Simulation summary

| crystal | space group | case | theory | remark | result | measured |
|---|---|---|---|---|---|---|
| skippenite (Bi₂Se₂Te) | #166 | 2D form, 1 layer | HSE06@PBE | - | calculated bandgap energy 1.7 eV | bulk Bi2Se2Te (alloy, R-3m): band gap = 0.25 eV (ARPES at 10-80 K) |
| hexagonal AuCuSn₂ | #187 | - | PBEsol | - | elastic stiffness constant C33 169.9 GPa; elastic stiffness constant C44 42.56 GPa; Poisson's ratio (Voigt–Reuss–Hill average) 0.352; longitudinal wave velocity of the polycrystalline aggregate 3.612 km/s; shear sound speed (polycrystalline) 1.726 km/s; θD from the mean sound velocity 211.7 K | - |
| Fe2Ni | - | (10-10) film, about 10 Å thick ({211} on the underlying cubic axes), with Ru for the outermost Fe | RPBE | doubtful | work function 4.2 eV | - |
| tetragonal WMoO₆ | #99 | O-site F (FO) (next to 1 W), 1 in 24 | PBEsol | - | a-axis length 5.314 angstrom; cell parameter along the c axis 3.950 angstrom; mean shortest interatomic distance from the doping site 1.995 angstrom; volume change per atom 0.042 % | - |
| tetragonal LaScTa₂O₈ | #82 | - | PBE | - | volume 13 Å3/atom | - |
| W2Se3Te | C2/m | - | PET-MAD-S 1.6+D3(BJ) (machine-learned potential) | without LO-TO splitting | highest phonon wavenumber at q = 0 (without LO–TO splitting) 296 cm⁻¹ | - |
| monoclinic Ga₂Al₄As₂PSb₃ | #6 | - | r2SCAN+D3(BJ) | - | longitudinal wave velocity of the polycrystalline aggregate 5.222 km/s; shear sound speed (polycrystalline) 2.998 km/s; θD from the mean sound velocity 338.3 K | - |
| orthorhombic CoCu₃ | #63 | - | MACE-MPA-0 (machine-learned potential) | without LO-TO splitting | highest phonon wavenumber at q = 0 (without LO–TO splitting) 240 cm⁻¹ | - |
| monoclinic Si₂GeN₄ | #11 | (010) surface, 5.9 Å film | HSE06 | - | EA 4.1 eV | - |
| monoclinic Mo₃ReS₅Se₃ | #6 | Se-site P (PSe) (site 2 of 3), 1 in 6 | PBE+D3(BJ) | - | a-axis length 5.477 angstrom; lattice constant b 3.167 angstrom; cell parameter along the c axis 12.27 angstrom; mean dopant–neighbour distance over the 3 closest atoms 2.427 angstrom; volume change per atom -1.004 % | - |
| trigonal Hf₃ZrTi₂C₃N₃ | #157 | - | rVV10 | - | electronic DOS in a window of about ±0.4 eV centered on the Fermi energy 0.350 states/eV per atom | - |
| monoclinic PtNi₃Ge₂Si₂ | #6 | neutral Si-on-Ni antisite (SiNi) (site 1 of 3), 32-atom cell, from the pure elements | r2SCAN | doubtful: it includes the strain energy of another functional's geometry | formation energy E_f 2.6 eV | - |
| monoclinic SnSi₇C₈ | #8 | neutral C vacancy (VC) (site 8 of 8), 32-atom cell, from the pure elements | PET-OMAD-S+D3(BJ) (machine-learned potential) | - | formation energy E_f 1.9 eV | - |
| WMoTe₄ | - | 2D form | optB88-vdW | - | electronic DOS in a window of about ±0.4 eV centered on the Fermi energy 0.241 states/eV per atom | - |
| SnS2 | I-42d | (110) surface, 7.8 Å film | PBEsol | - | ionization potential (IP) 6.5 eV | SnS2 (P-3m1): ionisation energy = 6.44 eV (single crystal, 300 K, slight surface contamination, possible band bending, XPS) |
| monoclinic SnGe₄ | #8 | Sn-site P (PSn) (site 1 of 2), 1 in 6 | PBE | - | a-axis length 7.277 angstrom; lattice constant b 4.187 angstrom; cell parameter along the c axis 17.20 angstrom; mean dopant–neighbour distance over the 4 closest atoms 2.459 angstrom; volume change per atom -1.679 % | - |
| theta-Al₂O₃ | - | - | PBEsol | doubtful: it includes the strain energy of another functional's geometry | ΔHf -3.1 eV per atom | Al2O3 (rhombohedral, R-3c): formation enthalpy = -1675.7 kJ/mol, or -3.4735 eV/atom (298 K) |
| TaIrTe₄ | - | 2D form | LAK | - | calculated energy gap between occupied and unoccupied states 0.044 eV | - |
| cubic Ru | #225 | (001) surface, 16.9 Å film | PBEsol | - | surface energy per unit area 3.4 J/m2 | - |
| Ga2AlAs2P | I-4m2 | neutral Ga vacancy, 30-atom cell, from the pure elements | MACE-MPA-0 (machine-learned potential) | - | formation energy E_f 2.9 eV | - |
| orthorhombic Ti₂NbWCo₈ | #25 | neutral Ti vacancy (VTi) (next to 12 Co, 2 Nb and 2 Ti), 24-atom cell | PBEsol | - | mean radial displacement of the defect's first coordination shell (positive outward) -0.025 angstrom; largest displacement magnitude among host-lattice atoms 0.278 angstrom | - |
| FeB | Cmcm | (001) surface, 4.4 Å film | LDA | - | magnetization M 0.7 Bohr magnetons per atom | - |
| orthorhombic NaLiAl₂Se₄ | #20 | neutral Al vacancy (VAl) (site 1 of 2), 32-atom cell | PBEsol | - | mean radial displacement of the defect's first coordination shell (positive outward) -0.230 angstrom; largest displacement magnitude among host-lattice atoms 1.689 angstrom | - |
| monoclinic Ni₇PtGeSi₃ | #6 | - | PBE | - | electronic DOS in a window of about ±0.4 eV centered on the Fermi energy 0.401 states/eV per atom | - |